First-principles data

According to EAM (force field), AgCo in R-3m (ε_[0001] = +2.25%, uniaxial) has a total energy per atom referenced to zero strain of 4.375 meV/atom and an applied uniaxial stress (σ > 0 for tension) of 4.359 GPa. At the SevenNet-l3i5 (machine-learned potential) level, InScO3 in C2/m shows a minimum optical phonon frequency ω<sub>min</sub> at the Γ point (imaginary modes negative) of 47.92 cm-1. At the RPBE level, VNa<sub>2</sub>CS in P-6m2 (remark: doubtful: it includes the strain energy of another functional's geometry) shows an enthalpy of formation of 0.06 eV per atom. At the revPBE level, FePtNi6 in Fm-3m shows a computed energy band gap of 0.00 eV. At the LDA level, ordered Ge<sub>0.75</sub>Si<sub>0.25</sub> in P3m1 ((0001) plane strained biaxially by +0.75%) shows a computed energy band gap of 0.21 eV. According to PET-MAD-S 1.6 (machine-learned potential), HfPN<sub>3</sub> in Amm2 (remark: without LO-TO splitting) has a highest Γ-point phonon frequency of 1094 cm-1. As measured, Si (Fd-3m) has a volume of 20.02 Å³/atom (diffraction). According to PET-OMat-S (machine-learned potential), silicon has an average volume per atom of 20.4 Å³ per atom. According to PBE, Cd4SnS6 in Cc has an average volume per atom of 26.2 Å³ per atom. According to WC, V5B2Si in I4/mcm (+2.4% uniaxial strain along [100], other dimensions held) has a density of electronic states g(E) within roughly 0.4 eV on either side of the Fermi level of 0.497 states/eV per atom. According to PBE, HfWTi3C5 in R3m (-1% biaxial strain in the (0001) plane) has an average volume per atom of 10.5 Å³ per atom. At the PBE+U level, AlFeSr<sub>2</sub>O<sub>5</sub> in Ima2 shows an average volume per atom of 13.5 Å³ per atom. At the PBE level, Sn<sub>2</sub>CdCa in P4/mmm ((001) plane strained biaxially by +2.4%) shows an average volume per atom of 27.0 Å³ per atom. At the r²SCAN level, a two-dimensional (2D) nanosheet of CaH<sub>2</sub>O<sub>2</sub> (strained -3% along both in-plane axes) shows an electron affinity (EA) of 0.71 eV. According to r²SCAN, a two-dimensional (2D) nanosheet of MoSeTe (remark: doubtful) has a VBM depth below vacuum of 5.74 eV. At the PBEsol level, SnSi4Ge5 in R3m (-0.5% biaxial strain in the (10-10) plane) shows a length of lattice vector c of 48.85 Å, a theoretical density of 4.403 g/cm³, a mean nearest-neighbor separation of 2.407 Å, a smallest first-neighbour distance of tin of 2.537 Å, a largest Sn–ligand distance in the first coordination shell of 2.624 Å and a (10-10) out-of-plane strain of 0.314 %. At the rev-vdW-DF2 level, a two-dimensional (2D) nanosheet of ordered SnSe<sub>0.5</sub>Te<sub>0.5</sub> shows an electron affinity (EA) of 3.82 eV. At the TPSS level, Mg<sub>2</sub>H<sub>2</sub>GeO<sub>5</sub> in Imm2 shows a m<sub>h</sub>* (harmonic average over directions) of 5.927 m_e. When unstrained SnS2 (CdI2 type, berndtite, P-3m1) is measured, the band gap is 2.2 eV. According to HSE06@PBE, 2H-tin(IV) sulfide ((0001) plane strained biaxially by +2%) has a computed energy band gap of 1.81 eV. According to r²SCAN, ordered Ge<sub>0.125</sub>Si<sub>0.875</sub> in C2/m ((010) plane strained biaxially by +1.5%) has an average volume per atom of 20.9 Å³ per atom. According to PET-OMAD-S (machine-learned potential), NiTiGe in Pnma has an average volume per atom of 13.5 Å³ per atom. At the PBEsol level, Al<sub>2</sub>EuSi<sub>2</sub> in P-3m1 shows a maximum local spin moment of 6.485 μ_B. At the r²SCAN level, WMoO5 in Amm2 shows a lattice parameter a of 3.790 Å, a b of 3.737 Å, a length of lattice vector c of 13.03 Å, a theoretical density of 6.475 g/cm³, a mean nearest-neighbor separation of 1.897 Å and a smallest first-neighbour distance of oxygen of 1.833 Å. According to PBE+U, SrBVO<sub>5</sub> in P3<sub>1</sub>21 has a lattice parameter a of 7.254 Å and a length of lattice vector c of 7.028 Å. At the PBEsol level, CuK<sub>2</sub>As in Cmcm (under 4.5 GPa pressure) shows a computed E<sub>g</sub> (direct) of 1.089 eV.